Calculated properties

DFT-PBEsol run on As1 Ga3 In1 N1 P2 (No. 25), -1.5% (001) biaxial strain (remark: without LO-TO splitting) finished: highest phonon wavenumber at q = 0 (without LO–TO splitting) = 555 1/cm
rev-vdW-DF2 run on Ga1 S1 (No. 166) (remark: without LO-TO splitting) finished: highest phonon wavenumber at q = 0 (without LO–TO splitting) = 354 1/cm [observed: Ga1 S1 (3R rhombohedral R-3m): highest zone-centre phonon = 362 cm⁻¹ (film, Raman)]
PET-OMat-S (machine-learned potential) run on ordered Ge0.1Si0.9 (No. 160) (remark: without LO-TO splitting) finished: highest phonon wavenumber at q = 0 (without LO–TO splitting) = 500 1/cm
DFT-PBEsol run on Mg2SiGeP4 (I-4) (remark: without LO-TO splitting) finished: highest phonon wavenumber at q = 0 (without LO–TO splitting) = 469 1/cm
PET-OMat-S+D3(BJ) (machine-learned potential) run on F4 Si1 (No. 217), under 8 GPa pressure (remark: without LO-TO splitting) finished: highest phonon wavenumber at q = 0 (without LO–TO splitting) = 955 1/cm
DFT-PBEsol run on Rh1 S1 Sb1 (No. 198) (remark: without LO-TO splitting) finished: highest phonon wavenumber at q = 0 (without LO–TO splitting) = 341 1/cm
DFT-r2SCAN run on Al1 Ga1 In2 P4 (No. 8), -1.2% (100) biaxial strain (remark: without LO-TO splitting) finished: highest phonon wavenumber at q = 0 (without LO–TO splitting) = 429 1/cm
DFT-PBEsol run on Ti3Ru4Cu (R-3m) (remark: without LO-TO splitting) finished: highest phonon wavenumber at q = 0 (without LO–TO splitting) = 287 1/cm
MACE-MPA-0 (machine-learned potential) run on Fe4 Pd1 V1 (No. 216) (remark: without LO-TO splitting) finished: highest phonon wavenumber at q = 0 (without LO–TO splitting) = 294 1/cm
DFT-r2SCAN run on Hf2Al (P-62m), on the lattice of Ti2Al (remark: without LO-TO splitting) finished: highest phonon wavenumber at q = 0 (without LO–TO splitting) = 409 1/cm
PET-OMat-S (machine-learned potential) run on Pb3 Se1 Sn2 Te4 (No. 166), +0.8% (11-20) biaxial strain (remark: without LO-TO splitting) finished: highest phonon wavenumber at q = 0 (without LO–TO splitting) = 136 1/cm
DFT-PBEsol run on chalcopyrite BeSiN2 (remark: without LO-TO splitting) finished: highest phonon wavenumber at q = 0 (without LO–TO splitting) = 884 1/cm